According to DFT-PBEsol, Al substituting for Zn in Mg4CdZnO6 (P-3m1) (1 in 4) has a substitutional energy of -2.1 eV.
According to DFT (LDA), a sheet of SnGePI (Pmn21) (2 layers) (remark: doubtful: the k-points may have missed a band edge, or a crossing of bands) has a calculated band gap of 0.9 eV.
At the MACE-MPA-0 (machine-learned potential) level, Zr2Pt2SiGe3 (Pmm2, No. 25) shows a modulus of rigidity (Hill average) of 53.52 GPa, an isotropic Young's modulus in the Voigt–Reuss–Hill (VRH) scheme of 141.2 GPa, a Γ-point frequency of the computational cell's topmost phonon branch of 251.3 cm⁻¹, a Poisson's ratio (Hill) of 0.319, a polycrystalline longitudinal elastic wave velocity v_l of 4.538 km s⁻¹ and a transverse sound velocity v_t of the polycrystalline aggregate of 2.341 km s⁻¹.
At the PET-OMAD-S (machine-learned potential) level, In5N2As3 (R3m, No. 160) shows a modulus of rigidity (Hill average) of 25.00 GPa, an isotropic Young's modulus in the Voigt–Reuss–Hill (VRH) scheme of 67.01 GPa, a stiffness matrix element C11 of 103.6 GPa, a stiffness matrix element C12 of 50.25 GPa, a stiffness matrix element C13 of 46.39 GPa and a stiffness matrix element C33 of 138.6 GPa.
According to DFT-r2SCAN, the (110) surface of D03 Fe3Ga (Fm-3m) (6.0 Å film) has a net magnetic moment μ of 1.9 μB/atom.
At the DFT-r2SCAN level, a neutral missing Pb atom (VPb) in PbSi2C3 (P63mc, No. 186) (36-atom supercell, referenced to the pure elements) (remark: doubtful: it includes the strain energy of another functional's geometry) shows an E_form of -0.4 eV.
According to RPBE, a neutral missing Cu atom (VCu) (3-fold site) in Cu2SnMoS6 (R3, No. 146) (30 atoms/cell) has an electronic density of states near the Fermi level (within about 0.4 eV) of 0.408 states/eV per atom.
At the DFT-PBEsol level, a free-standing 2D crystal of Ta4SeS (P4mm, No. 99) (1-layer) shows a calculated band gap of 0.0 eV.
According to PBE+D3(BJ), a sheet of GeP (C2/m) (2 layers) has a calculated band gap of 0.7 eV. Measurements on bulk GeP (C2/m) find a band gap of 0.9 eV.
According to DFT-r2SCAN, Cd2SiO4 (Pbam, No. 55) has a calculated smallest valence-to-conduction band gap at the same k-point of 1.692 eV.
According to DFT-PBEsol, the (110) rock-salt LiCl surface (Fm-3m, No. 225) (9.0 Å thin film) has an average distance from each atom to its closest neighbor of 2.428 angstrom and a slab thickness between the outermost nuclei of 7.196 angstrom.
According to HSE06@PBE, a neutral missing Si atom (VSi) (site 2 of 2) in AlSi2TaO8 (I-4m2, No. 119) (24 atoms/cell) has a calculated widest band gap in the vicinity of the Fermi level of 2.833 eV, a calculated occupied-unoccupied gap of 2.424 eV, a total magnetic moment per cell of 2 μB and a maximum site-projected spin moment of 0.646 μB.
According to rev-vdW-DF2, CrTaSe4 (P-6m2, No. 187) (remark: doubtful) has an electronic density of states near the Fermi level (within about 0.4 eV) of 0.480 states/eV per atom.
According to PBE+D3(BJ), As substituting for Se (AsSe) (site 3 of 6) in Pt4SSe6Te (P3m1, No. 156) (1 out of 24) has a substitutional energy of 0.2 eV.
At the r²SCAN+D3(BJ) level, the (11-20) KO3Cl phase II surface (11.4 Å thin film) shows a surface energy per unit area of 0.3 J m-2.
According to DFT-r2SCAN, GaAs (P3m1, No. 156) has a unit cell dimension a of 3.995 angstrom and a cell length c of 6.590 angstrom.
According to vdW-DF2, a neutral missing Te atom (VTe) (site 3 of 3) in Mo2SeTe3 (P21/m, No. 11) (24 atoms/cell) has an electronic density of states near the Fermi level (within about 0.4 eV) of 0.408 states/eV per atom.
At the MACE-MPA-0 (machine-learned potential) level, the (11-20) surface of Si2GeSn (R3m) (4.1 Å film, hydrogen-capped) shows a surface formation energy with respect to the bulk and H2 molecules of 0.107 J m-2.
According to DFT-r2SCAN, the (010) surface of Sn2Si3C2Ge3 (Cm) (3.8 Å film) has an E_vac − E_VBM of 5.0 eV.
According to RPBE, TaNb3N4 (C2, No. 5) has a volume per atom of 11 A^3/atom.
According to DFT-PBEsol, the (11-20) surface of ilmenite-type MgGeO3 (R-3) (9.9 Å film) has a calculated smallest valence-to-conduction band gap at the same k-point of 2.614 eV. Experiment gives bulk MgGeO3 (Pbca) an optical gap of 5.68 eV (polycrystal, 295 K, diffuse reflectance).
According to DFT-PBE, InGa2As2Sb (P3m1, No. 156) has an electronic density of states near the Fermi level (within about 0.4 eV) of 0.036 states/eV per atom.
According to DFT-r2SCAN, a sheet of Hf3SeS4Te has an E_vac − E_VBM of 6.1 eV.
At the revPBE level, the (001) B1 YSb surface (9.2 Å thin film) shows an electronic density of states near the Fermi level (within about 0.2 eV) of 0.136 states/eV per atom.
At the DFT-PBEsol level, a neutral P vacancy in NbP (I41md) (under +1% of biaxial strain in the (001) plane, 36-atom cell) shows a mean radial shift ⟨Δr⟩ of the defect's first neighbours (negative if inward) of 0.014 angstrom and a greatest distance moved by any host atom of 0.056 angstrom.
According to DFT-PBEsol, the (100) Sc2GaN3 surface (Cmc21, No. 36) (5.4 Å thin film) has an electron affinity χ of 2.1 eV.
At the DFT-PBE level, the (110) NaScPd2 surface (P4/mmm, No. 123) (9.1 Å thin film) shows a calculated band gap of 0.0 eV.
According to DFT-PBEsol, GeSiO4 (P21/c, No. 14) has an avg. distance from Ge to its 6 NNs of 1.883 angstrom.
At the HSE06@PBE level, the (10-10) Ga5AlN6 surface (P31m, No. 157) (14.4 Å thin film) shows a calculated band gap of 3.2 eV.
At the DFT-PBE level, the (001) alpha-SrSi2 surface (8.2 Å thin film) shows a work function Φ of 3.6 eV.
According to DFT (LDA), the (010) surface of CeRhAs (Pnma) (6.5 Å film) has an average distance from each atom to its closest neighbor of 2.477 angstrom, a slab thickness between the outermost nuclei of 4.518 angstrom and a shortest interatomic contact of 2.370 angstrom.
According to DFT-HSE06, TbVO4 (I41/amd, No. 141) has a net magnetic moment μ of 1.0 μB/atom.